First-principles data

Calculations on Al3NPAs (space group Imm2) (at 2.5 GPa) with DFT (r2SCAN) yield a volume of 16.7 Å³/atom.
Calculations on GeO2 (germanium(IV) oxide) (space group Ima2) (uniaxial strain ε = -2% along [100]) with DFT (r2SCAN) yield a volume of 19.4 Å³/atom. When unstrained GeO2 (P42/mnm) is measured, the volume is 9.23 Å³/atom (diffraction).
Calculations on Pt3Sn2Pb (space group R32) with N12 yield a volume of 20.8 Å³/atom.
With PET-MAD-S 1.6 (machine-learned potential), we obtain for HfZrZnIn (space group I4/mmm) (under 10 GPa) a volume of 18.1 Å³/atom.
Calculations on Cs4Na2Li2Te3Se (space group Fmm2) with DFT (r2SCAN) yield a volume of 36.8 Å³/atom.
With SCAN+rVV10, we obtain for VSiW (space group I4mm) a volume of 13.6 Å³/atom.
With hybrid DFT (HSE06), we obtain for BaHfIrAl (space group F-43m) a volume of 20.2 Å³/atom.
With GFN1-xTB (tight binding), we obtain for InGa2N3 (space group I-4m2) a volume of 14.2 Å³/atom.
Calculations on ordered Cd0.5Hg0.5S (space group P3m1) with DFT (PBEsol) yield a volume of 25.2 Å³/atom.
With r2SCAN+rVV10, we obtain for Ir2PdSi2 (space group P4/mbm) a volume of 13.6 Å³/atom.
With CHGNet 0.3.0 (machine-learned potential), we obtain for KCuCl2 (space group I-42d) a volume of 24.8 Å³/atom.
With r2SCAN+rVV10, we obtain for ZrNi2P2 (space group I4/mmm) (biaxially strained by -1% in the (100) plane) a volume of 12.6 Å³/atom.